DFT (PBE) run on orthorhombic strontium copper oxide Sr2CuO3 (space group Immm), lattice parameters set to Sr2PdO3 values finished: density of states within about 0.2 eV of the Fermi energy = 0.121 states/eV per atom
PW91 run on rutile IrO2, (001) in-plane biaxial strain of +0.8% finished: density of states within about 0.2 eV of the Fermi energy = 0.486 states/eV per atom
WC run on tetragonal intermetallic IrCuAl2 (space group P4/mmm) finished: density of states within about 0.2 eV of the Fermi energy = 0.268 states/eV per atom, average Fermi velocity = 7.182 10⁵ m/s
DFT (PBE) run on cubic CMgNi3 (space group Pm-3m) finished: density of states within about 0.2 eV of the Fermi energy = 0.881 states/eV per atom
DFT (LDA) run on rock-salt TaC (space group Fm-3m), at 8 GPa finished: density of states within about 0.2 eV of the Fermi energy = 0.294 states/eV per atom, average Fermi velocity = 10.12 10⁵ m/s
r²SCAN+SOC run on B2 AuLu (space group Pm-3m) finished: density of states within about 0.2 eV of the Fermi energy = 0.458 states/eV per atom, average Fermi velocity = 7.382 10⁵ m/s
DFT (PBEsol) run on MoCoNiCu (space group I-4m2) finished: density of states within about 0.2 eV of the Fermi energy = 0.764 states/eV per atom, average Fermi velocity = 2.862 10⁵ m/s, polycrystalline shear modulus in the Voigt-Reuss-Hill approximation = 90.77 GPa, Hill Young's modulus EH = 242.9 GPa, elastic tensor component C11 = 324.9 GPa, elastic tensor component C12 = 235.1 GPa
DFT (PBE) run on trigonal intermetallic AgPdSn2 (space group P-3m1) finished: density of states within about 0.2 eV of the Fermi energy = 0.379 states/eV per atom, average Fermi velocity = 9.429 10⁵ m/s
DFT (PBEsol) run on hcp Ti finished: density of states within about 0.2 eV of the Fermi energy = 1.054 states/eV per atom, polycrystalline shear modulus in the Voigt-Reuss-Hill approximation = 44.98 GPa, Hill Young's modulus EH = 119.8 GPa, elastic tensor component C11 = 179.9 GPa, elastic tensor component C12 = 92.36 GPa, elastic tensor component C13 = 82.79 GPa [lab value: shear modulus = 42 GPa (293 K), Young's modulus = 116 GPa (ultrasonic pulse-echo), C11 = 162.4 GPa (single crystal), C12 = 92 GPa (hcp), C13 = 66 GPa (α (hcp), single crystal, 298 K)]
revPBE run on γ-CuTi-type AgTi, (001) in-plane biaxial strain of -1.5% finished: density of states within about 0.2 eV of the Fermi energy = 0.535 states/eV per atom, average of the two in-plane principal stresses (tension taken as positive) = -1.803 GPa
DFT (PBEsol) run on Ta (space group Im-3m), -0.5% biaxial strain in the (001) plane finished: density of states within about 0.2 eV of the Fermi energy = 1.300 states/eV per atom, average Fermi velocity = 6.147 10⁵ m/s, direction-averaged Drude plasma frequency = 9.133 eV, Drude plasma frequency for light polarized in the basal plane = 9.182 eV, Drude plasma energy ħω_p along the c axis = 9.035 eV, direction-averaged resistivity scaling figure of merit (ρ0λ) = 4.116 10⁻¹⁶ Ω m² [lab value: unstrained Ta (Im-3m): plasma energy = 7.2 eV (295 K, Drude fit), plasma energy = 6.2 eV]
DFT (PBEsol) run on hexagonal intermetallic AgCu2Al (space group P-6m2), lattice parameters set to AgCu2Sn values finished: density of states within about 0.2 eV of the Fermi energy = 0.356 states/eV per atom, direction-averaged Drude plasma frequency = 7.650 eV, Drude plasma frequency for light polarized in the basal plane = 7.883 eV, Drude plasma energy ħω_p along the c axis = 7.162 eV, direction-averaged resistivity scaling figure of merit (ρ0λ) = 8.957 10⁻¹⁶ Ω m², in-plane ρ0 × λ (⊥ c) = 8.459 10⁻¹⁶ Ω m²
DFT (LDA) run on tetragonal lanthanum cobalt boride LaCo2B2 (space group I4/mmm), uniaxial [001] strain of +3% finished: density of states within about 0.2 eV of the Fermi energy = 0.451 states/eV per atom
DFT (LDA) run on tetragonal barium palladium phosphide BaPd2P2 (space group I4/mmm) finished: density of states within about 0.2 eV of the Fermi energy = 0.391 states/eV per atom, polycrystalline shear modulus in the Voigt-Reuss-Hill approximation = 53.24 GPa, Hill Young's modulus EH = 138.2 GPa, elastic tensor component C11 = 174.7 GPa, elastic tensor component C12 = 84.67 GPa, elastic tensor component C13 = 84.34 GPa
DFT (r2SCAN) run on cubic intermetallic Au3Pd (space group Pm-3m), lattice parameters set to Au3Cu values (remark: doubtful) finished: density of states within about 0.2 eV of the Fermi energy = 0.319 states/eV per atom
DFT (r2SCAN) run on rhombohedral vanadium boride VB2 (space group R-3m) finished: density of states within about 0.2 eV of the Fermi energy = 0.190 states/eV per atom, Drude plasma frequency for light polarized in the basal plane = 1.868 eV, direction-averaged resistivity scaling figure of merit (ρ0λ) = 45.88 10⁻¹⁶ Ω m², in-plane ρ0 × λ (⊥ c) = 45.64 10⁻¹⁶ Ω m²
DFT (r2SCAN) run on cubic intermetallic Ta3Sn (space group Pm-3n) finished: density of states within about 0.2 eV of the Fermi energy = 1.014 states/eV per atom
DFT (PBE) run on CsCl-type CuPd (remark: doubtful) finished: density of states within about 0.2 eV of the Fermi energy = 0.680 states/eV per atom
DFT (PBEsol) run on trigonal molybdenum titanium carbide MoTiC2 (space group P-3m1) finished: density of states within about 0.2 eV of the Fermi energy = 0.508 states/eV per atom, average Fermi velocity = 3.060 10⁵ m/s, direction-averaged Drude plasma frequency = 4.008 eV, Drude plasma frequency for light polarized in the basal plane = 4.189 eV, Drude plasma energy ħω_p along the c axis = 3.616 eV, direction-averaged resistivity scaling figure of merit (ρ0λ) = 11.41 10⁻¹⁶ Ω m²
DFT (PBE) run on tetragonal intermetallic WTaCuAl5 (space group P4/mmm) finished: density of states within about 0.2 eV of the Fermi energy = 0.380 states/eV per atom
DFT (r2SCAN) run on luzonite (AsCu3S4), lattice parameters set to Cu3SbS4 values finished: density of states within about 0.2 eV of the Fermi energy = 0.124 states/eV per atom
DFT (PBE) run on alpha-Pt2Si finished: density of states within about 0.2 eV of the Fermi energy = 0.248 states/eV per atom, average Fermi velocity = 10.52 10⁵ m/s
DFT (PBEsol) run on hexagonal calcium copper antimonide CaCuSb (space group P6_3/mmc) (remark: doubtful) finished: density of states within about 0.2 eV of the Fermi energy = 0.084 states/eV per atom
DFT (r2SCAN) run on trigonal hafnium niobium silicide HfNbSi (space group P3m1) finished: density of states within about 0.2 eV of the Fermi energy = 0.581 states/eV per atom, average Fermi velocity = 4.697 10⁵ m/s, polycrystalline shear modulus in the Voigt-Reuss-Hill approximation = 48.60 GPa, Hill Young's modulus EH = 129.7 GPa, elastic tensor component C11 = 196.1 GPa, elastic tensor component C12 = 75.60 GPa
LAK run on cubic intermetallic MgAg2Al (space group Fm-3m) finished: density of states within about 0.2 eV of the Fermi energy = 0.205 states/eV per atom, average Fermi velocity = 13.51 10⁵ m/s
LDA (VWN) run on hexagonal titanium indium boride Ti2InB (space group P6_3/mmc) finished: density of states within about 0.2 eV of the Fermi energy = 0.629 states/eV per atom
DFT (LDA) run on orthorhombic intermetallic MoPt (space group Pmma), under biaxial strain of +2.25% in the (010) plane, other dimensions fixed finished: density of states within about 0.2 eV of the Fermi energy = 0.717 states/eV per atom, average Fermi velocity = 3.917 10⁵ m/s, E_strain = 31.75 meV per atom, average of the two in-plane principal stresses (tension taken as positive) = 15.67 GPa
DFT (r2SCAN) run on rhombohedral Sb (space group R-3m) (remark: doubtful) finished: density of states within about 0.2 eV of the Fermi energy = 0.080 states/eV per atom
DFT (r2SCAN) run on inverse perovskite InLa3N finished: density of states within about 0.2 eV of the Fermi energy = 0.426 states/eV per atom
DFT (PBE) run on L12 AlZr3 finished: density of states within about 0.2 eV of the Fermi energy = 0.701 states/eV per atom, average Fermi velocity = 3.555 10⁵ m/s
PW91 run on CsCl-type AgSc finished: density of states within about 0.2 eV of the Fermi energy = 0.827 states/eV per atom, average Fermi velocity = 4.420 10⁵ m/s
DFT (PBEsol) run on TiNi2Al (space group Fm-3m) finished: density of states within about 0.2 eV of the Fermi energy = 0.856 states/eV per atom, average Fermi velocity = 3.063 10⁵ m/s, polycrystalline shear modulus in the Voigt-Reuss-Hill approximation = 71.61 GPa, Hill Young's modulus EH = 189.6 GPa, elastic tensor component C11 = 233.4 GPa, elastic tensor component C12 = 152.6 GPa [lab value: TiNi2Al (phase not stated): Young's modulus = 262.3 GPa (reaction phase in brazed joint, nanoindentation)]